Simulation summary

At the DFT-LDA level, CaMgGe [#189] (uniaxial strain ε = +2.4% along [0001]) shows a reflectivity at 589 nm of 59.70 %, an index of refraction n for 589 nm light of 4.218, an extinction coefficient k at 589 nm of 3.826, an index of refraction n for 193 nm light of 0.789 and an extinction coefficient k at 193 nm of 1.832. According to GGA-PBEsol, rhombohedral Bi [R-3m] (+2% biaxial strain in the (10-10) plane, other dimensions held) has a density of states within about 0.2 eV of the Fermi energy of 0.103 states/eV per atom, an energy difference ΔE with respect to the unstrained lattice of 6.528 meV/atom and an average in-plane stress (σxx + σyy)/2 (tensile > 0) of 1.585 GPa. According to GGA-PBEsol, Sc₄In₃N₇ [#139] (ordered, space group I4/mmm, 38% unlike pairs) has a total-energy difference E − E(ordered I4mm) of -3.072 meV/atom. At the GGA-PBEsol level, SnTaO3 [C2] shows a volume of 16.7 A^3/atom. As measured, SnTaO3 (Pm-3m) has a volume of 11.68 Å³/atom (diffraction). According to DFT-LDA, Ga₂AlAs₃ [#119] has a volume of 22.2 A^3/atom. At the PET-OMAD-S (machine-learned potential) level, Y4SiPTe2 [Imma] shows a heat of formation of -1.35 eV/atom. According to r2SCAN meta-GGA, Nb₆W [#12] has a volume of 17.6 A^3/atom. According to HSE06 hybrid DFT, YIrGe₂ [#63] has a volume of 19.3 A^3/atom. According to HSE06 hybrid DFT, ordered Cd₀.₅Hg₀.₅Se [#123] (constrained to the CdHgS₂ lattice) has a theoretical Eg of 0.00 eV. At the r2SCAN meta-GGA level, TaMoFe₄ [#164] (-1.2% equibiaxial strain in (0001)) shows a total magnetic moment per atom of 1.28 μB per atom. According to r2SCAN+SOC, Hf₂Ge [#140] (uniaxial strain ε = +0.5% along [001]) (remark: doubtful) has a density of states within about 0.2 eV of the Fermi energy of 0.365 states/eV per atom. According to vdW-DF-C09, ordered Cs₀.₅K₁.₅S [#72] has a theoretical Eg of 2.12 eV.